Simulation summary

When MgAgScTe3 (space group Cm, no. 8) is calculated with hybrid DFT (HSE06), the volume is 34 Å^3/atom.
We ran DFT (LDA) on rock-salt NaCl (space group Fm-3m) (+1.6% biaxial strain in the (110) plane) and found that its volume is 21 Å^3/atom. As measured, unstrained NaCl (Fm-3m) has a volume of 22.42 Å³/atom (295 K, diffraction).
When BaLu3 (space group P4/mmm, no. 123) is calculated with DFT (LDA), the calculated E_gap is 0.0 eV.
When Hf2RhAu3 (space group P4mm, no. 99) (uniaxial strain ∥ [110]: -0.5%) is calculated with DFT (r2SCAN), the a-axis lattice constant is 3.495 Å, the lattice constant c is 8.707 Å, the crystal density is 16.41 g/cm³, the mean distance to the closest neighbouring atom is 2.818 Å, the shortest Au–neighbor distance in the first coordination shell is 2.802 Å and the longest Au–X distance (X = first-shell neighbor) is 3.036 Å.
We ran HSEsol on Zr2NbN (space group P63/mmc, no. 194) and found that its DOS near EF (about ±0.2 eV) is 0.696 states/eV per atom.
We ran PET-MAD-S 1.6 (machine-learned potential) on CsScS2 (space group R-3m, no. 166) and found that its lowest optical-branch frequency at the BZ center (negative for an imaginary mode) is 67.22 cm^-1.
When BaCu4P2 (space group R-3m, no. 166) is calculated with TM, the heat of formation is -0.4 eV/atom.
When ZrMo5 (space group P4/mmm, no. 123) is calculated with DFT (r2SCAN), the DOS near EF (about ±0.2 eV) is 0.545 states/eV per atom, the VRH shear modulus G is 96.96 GPa, the aggregate Young's modulus Y (VRH) is 253.9 GPa, the single-crystal elastic constant C11 is 413.1 GPa, the single-crystal elastic constant C12 is 136.1 GPa and the single-crystal elastic constant C13 is 135.5 GPa.
When HfZrW2V4Ge4 (space group I4mm, no. 107) is calculated with WC, the DOS near EF (about ±0.4 eV) is 0.627 states/eV per atom.
We ran optB86b-vdW on LuO2 (space group C2/m, no. 12) (remark: doubtful: it includes the strain energy of another functional's geometry) and found that its heat of formation is -3.2 eV/atom.
We ran DFT (PBEsol) on Sr2Mg4BiSb3 (space group Amm2, no. 38) and found that its ω_max(Γ) of the simulation cell is 298.6 cm^-1.
When PdCuZn2 (space group P4/mmm, no. 123) is calculated with rev-vdW-DF2 (remark: without LO-TO splitting), the highest phonon wavenumber at q = 0 (without LO–TO splitting) is 217 cm^-1.
We ran DFT (r2SCAN) on Hf4MoPd (space group P4/mmm, no. 123) and found that its crystal density is 13.18 g/cm³, its mean distance to the closest neighbouring atom is 2.859 Å, its a-axis lattice constant is 3.347 Å, its lattice constant c is 10.31 Å and its mean bond length between the Hf site and its 14 nearest neighbours is 3.131 Å.
We ran DFT (r2SCAN) on MgCd3HgSe5 (space group R3m) and found that its me* is 0.08 m_e.
We ran hybrid DFT (HSE06) on silver hexafluoroantimonate (space group R-3, no. 148) and found that its volume is 20 Å^3/atom. When AgSbF6 (Ia-3) is measured, the volume is 14.93 Å³/atom (diffraction).
We ran DFT (r2SCAN) on TiNb2 (space group I4/mmm, no. 139) and found that its volume is 18 Å^3/atom.
When Ca3BeN2O (space group P4/mmm, no. 123) is calculated with DFT (r2SCAN), the me* is 0.37 m_e.
We ran DFT (r2SCAN) on V3Pd2 (space group I4/mmm, no. 139) and found that its volume is 14 Å^3/atom.
We ran vdW-DF-cx on 3R-WS2 (space group R3m) (+4.5% shear strain between [11-20] and [0001]) (remark: without LO-TO splitting) and found that its highest phonon wavenumber at q = 0 (without LO–TO splitting) is 431 cm^-1. As measured, unstrained WS2 (P63/mmc) has a highest zone-centre phonon of 438.3 cm⁻¹ (powder, 300 K, infrared reflectance).
We ran DFT (PBEsol) on InAl5Sb6 (space group P3m1, no. 156) (at the lattice parameters of InGa5Sb6) (remark: without LO-TO splitting) and found that its highest phonon wavenumber at q = 0 (without LO–TO splitting) is 328 cm^-1.
When rhombohedral silver fulminate (AgNCO) is calculated with AM05, the calculated lowest direct band-gap energy E_dir is 2.769 eV.
We ran GW (G0W0@PBEsol) on nitrous oxide (space group Pnma, no. 62) (at p = 2 GPa) and found that its calculated lowest direct band-gap energy E_dir is 10.18 eV.
We ran DFT (PBEsol) on PdInBi (space group P63mc, no. 186) and found that its DOS near EF (about ±0.2 eV) is 0.491 states/eV per atom.
When Sr3CaPb2Sn2O12 (space group P1, no. 1) is calculated with hybrid DFT (HSE06), the heat of formation is -2.0 eV/atom.
We ran hybrid DFT (HSE06) on V2WSi6 (space group C222) and found that its heat of formation is -0.5 eV/atom.
We ran r2SCAN+D3(BJ) on zirconium disulfide (space group R-3m, no. 166) (biaxial ε∥ = -1%, (0001) plane) (remark: without LO-TO splitting) and found that its highest phonon wavenumber at q = 0 (without LO–TO splitting) is 361 cm^-1. When unstrained ZrS2 (P-3m1) is measured, the highest zone-centre phonon is 335 cm⁻¹ (Raman at room temperature).
We ran PET-OMAD-S (machine-learned potential) on Ti5Pt3 (space group Im-3m) and found that its B0 is 168 GPa.
When zirconium trisulfide (space group P21/m, no. 11) (biaxial ε∥ = -1.2%, (001) plane) is calculated with B1WC, the calculated E_gap is 1.9 eV. When unstrained ZrS3 (ZrSe3 type, P21/m) is measured, the optical gap is 2.2 eV (optical absorption).
When SBN50 (space group P2/m, no. 10) is calculated with BLYP (remark: doubtful: it includes the strain energy of another functional's geometry), the heat of formation is -2.9 eV/atom.
When Ca2La4Sn2CN (space group I4/mmm) is calculated with hybrid DFT (HSE06), the DOS near EF (about ±0.2 eV) is 0.265 states/eV per atom.
We ran MACE-MPA-0 (machine-learned potential) on SrNb2Si2C (space group P4/mmm) and found that its lowest optical-branch frequency at the BZ center (negative for an imaginary mode) is 82.92 cm^-1.
When Lu2C3N6 (space group R-3c) (+1.6% uniaxial strain along [1-100]) is calculated with DFT (PBEsol), the lowest optical-branch frequency at the BZ center (negative for an imaginary mode) is 52.66 cm^-1, the average ε∞ is 3.932 and the long-wavelength index of refraction (isotropic average) is 1.983.